DFT results

When Sr2Ni2O5 (Pbam) is calculated with r2SCAN, the max. atomic spin moment m_s is 1.040 μ_B.
We ran PBE+U on Rb₂KFeF₅ (rubidium potassium iron fluoride) (P4/mbm) and found that its max. atomic spin moment m_s is 3.770 μ_B.
When Li₃Co₂NiO₆ (lithium cobalt nickel oxide) (C2/m) (+1.6% biaxial strain in the (001) plane, other dimensions held) is calculated with r2SCAN, the max. atomic spin moment m_s is 1.039 μ_B.
We ran r2SCAN on MnAs₂O₄ (P4₂/mbc) and found that its max. atomic spin moment m_s is 4.510 μ_B.
As measured, WNiSr2O6 (I4/m) has an ordered moment of 1.9 μB (for Ni, give or take 0.2, at 1.5 K, by neutron diffraction, on a powder). When cubic WNiSr₂O₆ (Fm-3m) is calculated with r2SCAN, the max. atomic spin moment m_s is 1.681 μ_B.
When Sr₂LaNiO₅ (strontium lanthanum nickel oxide) (Cmc2₁) is calculated with PBE+U, the max. atomic spin moment m_s is 2.070 μ_B.
When Li₃CrF₆ (lithium chromium fluoride) (P-4n2) is calculated with PBE+U, the max. atomic spin moment m_s is 2.920 μ_B.
We ran PBEsol on Zr₂VRu₃Si₃ (zirconium vanadium ruthenium silicide) (Amm2) (-3% uniaxial strain along [100]) (remark: doubtful) and found that its max. atomic spin moment m_s is 0.332 μ_B.
When EuPd₂Ge₂ (europium palladium germanide) (P4/nmm) (+1.5% biaxial strain in the (110) plane) is calculated with PW91, the max. atomic spin moment m_s is 6.673 μ_B.
We ran r2SCAN on tavorite-type VPO₄F and found that its max. atomic spin moment m_s is 1.030 μ_B.
When Pb₃SnRu₂O₉ (lead tin ruthenium oxide) (P4/mmm) (+1% biaxial strain in the (110) plane) is calculated with PBE, the max. atomic spin moment m_s is 1.279 μ_B.
We ran r2SCAN on Li4VCO6 (C2) (remark: doubtful) and found that its max. atomic spin moment m_s is 0.711 μ_B.